DFT results

In3Ta (I4/mmm) by BEEF-vdW -> ΔH_f 0.31 eV atom⁻¹
LiPtScSi (F-43m), +1% biaxial strain in the (001) plane by WC -> atomic volume 14.7 Å³ per atom
Cd2HgSe3 (Cc) by hybrid DFT (HSE06) -> atomic volume 29.2 Å³ per atom
MoPt (Pmma), -2.4% biaxial strain in the (010) plane, other dimensions held by DFT (r2SCAN) -> softest optical mode frequency at q = 0 (negative if unstable) 102.2 1/cm
N2TiZr (P-6m2) by hybrid DFT (HSE06) -> calculated E_gap 0.00 eV
GeS2 (I41/amd) by vdW-DF3-opt1 -> atomic volume 20.6 Å³ per atom [measured: GeS2 (I-42d): volume 22.88 Å³/atom (diffraction)]
BaO6SrZr2 (R3) by DFT (r2SCAN) -> mean electronic dielectric constant ε_∞ 3.849, polarization-averaged long-wavelength refractive index 1.962, n_e − n_o -0.101
VW3 (P4/mmm) by MACE-MPA-0 (machine-learned potential) (remark: without LO-TO splitting) -> maximum zone-center phonon frequency (no LO-TO splitting) 268 1/cm
LiPdTiTl (F-43m) by PBE0 -> calculated E_gap 1.35 eV
GaN, +2.4% uniaxial strain along [11-20] by WC -> ΔE vs. the undeformed cell 5.507 meV per atom, uniaxial normal stress (compression negative) 6.303 GPa
CdLi2Se2SnTe2 (C2), on the lattice of Li2CdGeSe2Te2 by hybrid DFT (HSE06) -> calculated minimum direct band gap 1.976 eV
SSeTe2Zr2 (P3m1), at 0.5 GPa by r²SCAN+D3(BJ) -> atomic volume 27.0 Å³ per atom
rock salt AlSb by HSE03 -> calculated E_gap 0.00 eV [measured: AlSb (phase not stated): band gap 1.6 eV (indirect, conduction minimum near X)]
Bi2ClLuO4 (P4/mmm) by DFT (r2SCAN) -> atomic volume 16.4 Å³ per atom [measured: volume 16.18 Å³/atom (diffraction)]
AuCrS2 (R-3m) by r²SCAN+rVV10 -> net magnetization 0.00 μB/atom
Hf3S6Se4Zr2 (P3m1), at 2 GPa by HSE06+D3(BJ) -> softest optical mode frequency at q = 0 (negative if unstable) 20.39 1/cm